First-principles data

1. trigonal YNiBO4 (P-3m1): r2SCAN+U largest atomic moment 1.79 μB, magnetisation 0.00 T, lead of parallel spins over the best other order -1 meV per magnetic atom
2. triclinic Sn2GeO4 (P-1): r2SCAN+rVV10 volume 16.0 Å³ per atom
3. orthorhombic Ti2MnNiSi2 (Pmn21), (120) surface: r2SCAN+rVV10 work function 4.65 eV
4. trigonal Li8LuScTi4Te13 (P3m1): r2SCAN (remark: the magnetic order is undecided) net magnetic moment 0.08 μB per atom
5. YFe3Ir2 (P6/mmm): r2SCAN net magnetic moment 0.00 μB per atom
6. tetragonal Mn2PtAl (I4/mmm): r2SCAN volume 14.4 Å³ per atom
7. Er2TiS5 (Pnma): r2SCAN+rVV10 (remark: 4f levels left out) theoretical least direct gap 1.12 eV
8. monoclinic PbAlF7 (P21): r2SCAN density 5.64 g/cm³, energy above competing phases 41 meV/atom, cohesive energy 4.22 eV/atom
9. tetragonal MnMoO4 (I41md): r2SCAN volume 10.7 Å³ per atom [lab value: MnMoO4 (C2/m): volume 14.23 Å³/atom (diffraction)]
10. tetragonal Li2V3O5 (P41): r2SCAN+U bulk modulus 155 GPa
11. Z-phase CrTaN (P4/nmm): PBEsol+DMFT at 600 K, paramagnetic mass enhancement by DMFT 1.18, electronic heat capacity coefficient γ by DMFT, per formula unit 2.6 mJ/(mol K²), instantaneous local moment by DMFT 1.87 μB, lasting local moment by DMFT 0.09 μB, paramagnet's gap by DMFT 0.0 eV
12. cubic ScIrZnGa (F-43m), (110) surface: r2SCAN surface energy 1.17 J/m²
13. orthorhombic Ba3Os2C4 (Cmmm): a learned potential, on a structure that the potential relaxed and DFT didn't volume by a learned potential, on a structure that it relaxed and DFT didn't 23.06 Å³ per atom, formation energy by a learned potential, on a structure that it relaxed and DFT didn't 0.321 eV per atom, energy above rivals by a learned potential, on a structure that it relaxed and DFT didn't 409 meV per atom
14. monoclinic Cs3NaAu2Bi2 (C2/m): HSEsol theoretical band gap 1.34 eV
15. monoclinic Cs2ErGaBr6 (P21/c): r2SCAN+rVV10 (remark: 4f moments left out) net magnetic moment 0.00 μB per atom
16. monoclinic AgTaSb2Te6 (Cm): r2SCAN+rVV10 volume 29.7 Å³ per atom
17. tetragonal ScNb3Fe3CoAl16 (P4mm): r2SCAN (remark: the magnetic order is undecided) largest atomic moment 2.23 μB, magnetisation 0.17 T, size of the spin polarisation at Fermi level 36 %
18. monoclinic HfTiSbSe6 (C2/m): r2SCAN+rVV10 theoretical least direct gap 0.21 eV
19. CmPS3 (I-42m): r2SCAN+rVV10 density 5.39 g/cm³, energy above competing phases 173 meV/atom, cohesive energy 4.53 eV/atom
20. Cu3GaTe4 (I-42m), (116) surface: r2SCAN+rVV10 surface energy 0.62 J/m²
21. orthorhombic Sc2VON2 (Immm): r2SCAN net magnetic moment 0.00 μB per atom
22. monoclinic LiLa3TiO7 (P21): r2SCAN volume 13.0 Å³ per atom
23. orthorhombic Ni4Si3 (Pnma): r2SCAN density 6.62 g/cm³, energy above competing phases 29 meV/atom, cohesive energy 5.13 eV/atom, states at Fermi level 0.46 per eV per atom
24. hexagonal Zr2W3Mn (P63/mmc): r2SCAN net magnetic moment 0.00 μB per atom
25. orthorhombic CaPt3O6 (Cmmm): r2SCAN density 10.08 g/cm³, energy above competing phases -37 meV/atom, cohesive energy 4.86 eV/atom
26. tetragonal LiBaSr2Sc2GaAs2O5 (I-4m2), (105) surface: r2SCAN (remark: may be polar) surface energy 0.93 J/m²
27. Th2COTe (I-4m2): HSE06 with spin-orbit coupling band gap with spin-orbit coupling in HSE06 1.48 eV, spin splitting at the valence edge in HSE06 126 meV, linear coefficient of the valence edge's spin splitting in HSE06 0.63 eV Å, share of Rashba's pattern in the valence edge's spins in HSE06 0.00 %, share of the valence edge's spins on one axis in HSE06 70 %, overall share of the valence edge's spins on one axis in HSE06 35 %
28. tetragonal AuBi2S (P4/mmm), spin polarization neglected: r2SCAN+rVV10 density 10.84 g/cm³, cohesive energy 3.08 eV/atom, states at Fermi level 0.584 per eV per atom
29. hexagonal KHgAs (P63/mmc), (11-24) surface: r2SCAN+rVV10 surface energy 0.45 J/m²
30. HoNiPb5 (Pm): r2SCAN formation energy -0.19 eV per atom
31. rhombohedral Mg2Ta2O5 (R-3): r2SCAN net magnetic moment 0.00 μB per atom
32. tetragonal Ba4TiTa3O12 (P4/mmm): r2SCAN density 8.14 g/cm³, energy above competing phases 14 meV/atom, cohesive energy 6.78 eV/atom, states at Fermi level 0.15 per eV per atom